Computed values

r²SCAN+D3(BJ) predicts that tetragonal NaIn3P2Te2 (P-4m2) has a theoretical E_gap of 0.8 eV. DFT-HSE06 predicts that trigonal SrAg2Se2 (P-3m1) has a theoretical E_gap of 1.5 eV. DFT (LDA) gives CsCl-type RhMg a theoretical E_gap of 0.0 eV. MVS predicts that rhombohedral MgCdZn3Te5 (R3m) has a theoretical E_gap of 2.7 eV. optB88-vdW gives monoclinic La2Ag2O5 (C2/m) (-1.5% biaxial strain in the (100) plane) a theoretical E_gap of 0.0 eV. In experiments on InAs (wurtzite, P63mc), the band gap is 0.48 eV (nanostructure, 10 K, polarized photocurrent spectroscopy). DFT-HSE06 gives wurtzite InAs (P63mc) a theoretical E_gap of 0.4 eV. HSEsol predicts that SrMgCu2 (R3m) (on the lattice of SrMgZn2) has a theoretical E_gap of 0.0 eV. AM05 gives Mg4Cd3O7 (I4/mmm) a theoretical E_gap of 0.3 eV.